Simulation summary

| formula | space group | experimental value | theory | result |
|---|---|---|---|---|
| Zr2Ni2AlSb | I-42d, no. 122 | - | r2SCAN | centre wavenumber of the strongest Raman band 180 cm^-1; percentage of the total Raman spectral area in the strongest line 32; Raman efficiency of the strongest peak 5300 ×10⁻⁹ per cm per sr; differential Raman cross section per unit volume summed over all lines 17000 ×10⁻⁹ per cm per sr; average electronic contribution to the dielectric constant 20.18 |
| tungsten oxide tetrafluoride | I4, no. 79 | - | r²SCAN+rVV10 and r²SCAN | centre wavenumber of the strongest Raman band 895 cm^-1; percentage of the total Raman spectral area in the strongest line 50; Raman efficiency of the strongest peak 230 ×10⁻⁹ per cm per sr; differential Raman cross section per unit volume summed over all lines 470 ×10⁻⁹ per cm per sr; average electronic contribution to the dielectric constant 2.67 |
| BaAu2GeSe2S2 | C2, no. 5 | - | r²SCAN+rVV10 and r²SCAN | centre wavenumber of the strongest Raman band 235 cm^-1; percentage of the total Raman spectral area in the strongest line 32; Raman efficiency of the strongest peak 4700 ×10⁻⁹ per cm per sr; differential Raman cross section per unit volume summed over all lines 15000 ×10⁻⁹ per cm per sr; average electronic contribution to the dielectric constant 6.81 |
| Be2SnGeP4 | I-4, no. 82 | - | r2SCAN | centre wavenumber of the strongest Raman band 326 cm^-1; percentage of the total Raman spectral area in the strongest line 38; Raman efficiency of the strongest peak 6400 ×10⁻⁹ per cm per sr; differential Raman cross section per unit volume summed over all lines 17000 ×10⁻⁹ per cm per sr; average electronic contribution to the dielectric constant 9.74 |
| Sr3Ga3Ge2TaO14 | P321 | - | r2SCAN | centre wavenumber of the strongest Raman band 520 cm^-1; percentage of the total Raman spectral area in the strongest line 20; Raman efficiency of the strongest peak 49 ×10⁻⁹ per cm per sr; differential Raman cross section per unit volume summed over all lines 250 ×10⁻⁹ per cm per sr; average electronic contribution to the dielectric constant 3.37 |
| RuAsP | Pmn2_1, no. 31 | - | r2SCAN | centre wavenumber of the strongest Raman band 226 cm^-1; percentage of the total Raman spectral area in the strongest line 37; Raman efficiency of the strongest peak 4800 ×10⁻⁹ per cm per sr; differential Raman cross section per unit volume summed over all lines 13000 ×10⁻⁹ per cm per sr; average electronic contribution to the dielectric constant 18.70 |
| zinc blende cuprous chloride | - | electronic permittivity = 3.61 (γ, 298 K) | r2SCAN | centre wavenumber of the strongest Raman band 156 cm^-1; percentage of the total Raman spectral area in the strongest line 100; Raman efficiency of the strongest peak 830 ×10⁻⁹ per cm per sr; differential Raman cross section per unit volume summed over all lines 830 ×10⁻⁹ per cm per sr; average electronic contribution to the dielectric constant 4.50 |
| TiW3 | Fm-3m, no. 225 | - | r2SCAN | centre wavenumber of the strongest Raman band 158 cm^-1 |
| Ba3LaIrO6 | R-3c | - | r2SCAN | centre wavenumber of the strongest Raman band 443 cm^-1; percentage of the total Raman spectral area in the strongest line 36; Raman efficiency of the strongest peak 320 ×10⁻⁹ per cm per sr; differential Raman cross section per unit volume summed over all lines 910 ×10⁻⁹ per cm per sr; average electronic contribution to the dielectric constant 4.84 |
| Mg2Si | Fm-3m | electronic permittivity = 13.3 | r2SCAN | centre wavenumber of the strongest Raman band 265 cm^-1; percentage of the total Raman spectral area in the strongest line 100; Raman efficiency of the strongest peak 430 ×10⁻⁹ per cm per sr; differential Raman cross section per unit volume summed over all lines 430 ×10⁻⁹ per cm per sr; average electronic contribution to the dielectric constant 12.77 |
| BiInO3 | Pnma | - | r2SCAN | centre wavenumber of the strongest Raman band 423 cm^-1; percentage of the total Raman spectral area in the strongest line 29; Raman efficiency of the strongest peak 580 ×10⁻⁹ per cm per sr; differential Raman cross section per unit volume summed over all lines 2000 ×10⁻⁹ per cm per sr; average electronic contribution to the dielectric constant 5.70 |
| BaCu2ZrS4 | I222, no. 23 | - | r2SCAN | centre wavenumber of the strongest Raman band 348 cm^-1; percentage of the total Raman spectral area in the strongest line 49; Raman efficiency of the strongest peak 2500 ×10⁻⁹ per cm per sr; differential Raman cross section per unit volume summed over all lines 5100 ×10⁻⁹ per cm per sr; average electronic contribution to the dielectric constant 6.23 |
| strontium cyanate | R3c, no. 161 | - | r2SCAN | centre wavenumber of the strongest Raman band 134 cm^-1; percentage of the total Raman spectral area in the strongest line 27; Raman efficiency of the strongest peak 62 ×10⁻⁹ per cm per sr; differential Raman cross section per unit volume summed over all lines 240 ×10⁻⁹ per cm per sr; average electronic contribution to the dielectric constant 3.01 |
| NaLa2(CO3)3F | P-6m2, no. 187 | - | r2SCAN | centre wavenumber of the strongest Raman band 263 cm^-1; percentage of the total Raman spectral area in the strongest line 43; Raman efficiency of the strongest peak 99 ×10⁻⁹ per cm per sr; differential Raman cross section per unit volume summed over all lines 230 ×10⁻⁹ per cm per sr; average electronic contribution to the dielectric constant 2.98 |
| CdBe2Se3 | Fdd2, no. 43 | - | r2SCAN | centre wavenumber of the strongest Raman band 185 cm^-1; percentage of the total Raman spectral area in the strongest line 33; Raman efficiency of the strongest peak 360 ×10⁻⁹ per cm per sr; differential Raman cross section per unit volume summed over all lines 1100 ×10⁻⁹ per cm per sr; average electronic contribution to the dielectric constant 5.96 |
| 4H-zinc(II) selenide | - | ZnSe (phase not stated): electronic permittivity = 5.9 (optical dielectric constant) | r2SCAN | centre wavenumber of the strongest Raman band 213 cm^-1; percentage of the total Raman spectral area in the strongest line 29; Raman efficiency of the strongest peak 7.9 ×10⁻⁹ per cm per sr; differential Raman cross section per unit volume summed over all lines 27 ×10⁻⁹ per cm per sr; average electronic contribution to the dielectric constant 6.35 |
| cadmium tin diphosphide chalcopyrite | - | electronic permittivity = 10 (chalcopyrite, 300 K, unpolarized, infrared) | r²SCAN+rVV10 and r²SCAN | centre wavenumber of the strongest Raman band 299 cm^-1; percentage of the total Raman spectral area in the strongest line 64; Raman efficiency of the strongest peak 7500 ×10⁻⁹ per cm per sr; differential Raman cross section per unit volume summed over all lines 12000 ×10⁻⁹ per cm per sr; average electronic contribution to the dielectric constant 10.62 |
| gamma-indium(II) selenide | - | electronic permittivity = 7.4 (in the basal plane) | r²SCAN+rVV10 and r²SCAN | centre wavenumber of the strongest Raman band 114 cm^-1; percentage of the total Raman spectral area in the strongest line 90; Raman efficiency of the strongest peak 11000 ×10⁻⁹ per cm per sr; differential Raman cross section per unit volume summed over all lines 12000 ×10⁻⁹ per cm per sr; average electronic contribution to the dielectric constant 7.23 |
| ScIn(BO3)2 | R-3, no. 148 | - | r2SCAN | centre wavenumber of the strongest Raman band 376 cm^-1; percentage of the total Raman spectral area in the strongest line 43; Raman efficiency of the strongest peak 67 ×10⁻⁹ per cm per sr; differential Raman cross section per unit volume summed over all lines 150 ×10⁻⁹ per cm per sr; average electronic contribution to the dielectric constant 3.54 |
| CsBa2Nb3O10 | P4/mmm | - | r2SCAN | centre wavenumber of the strongest Raman band 183 cm^-1; percentage of the total Raman spectral area in the strongest line 33; Raman efficiency of the strongest peak 620 ×10⁻⁹ per cm per sr; differential Raman cross section per unit volume summed over all lines 1900 ×10⁻⁹ per cm per sr; average electronic contribution to the dielectric constant 4.40 |
| ZnMoTeO6 | P2_12_12, no. 18 | - | r²SCAN+rVV10 and r²SCAN | centre wavenumber of the strongest Raman band 975 cm^-1; percentage of the total Raman spectral area in the strongest line 24; Raman efficiency of the strongest peak 710 ×10⁻⁹ per cm per sr; differential Raman cross section per unit volume summed over all lines 2900 ×10⁻⁹ per cm per sr; average electronic contribution to the dielectric constant 4.62 |
| Li3GaSiO5 | Pna21 | - | r2SCAN | centre wavenumber of the strongest Raman band 531 cm^-1; percentage of the total Raman spectral area in the strongest line 18; Raman efficiency of the strongest peak 21 ×10⁻⁹ per cm per sr; differential Raman cross section per unit volume summed over all lines 120 ×10⁻⁹ per cm per sr; average electronic contribution to the dielectric constant 2.77 |
| ZnAlPSe | R3m, no. 160 | - | r2SCAN | centre wavenumber of the strongest Raman band 437 cm^-1; percentage of the total Raman spectral area in the strongest line 37; Raman efficiency of the strongest peak 45 ×10⁻⁹ per cm per sr; differential Raman cross section per unit volume summed over all lines 120 ×10⁻⁹ per cm per sr; average electronic contribution to the dielectric constant 6.84 |
| CaPt5 | P6/mmm, no. 191 | - | r2SCAN | centre wavenumber of the strongest Raman band 100 cm^-1 |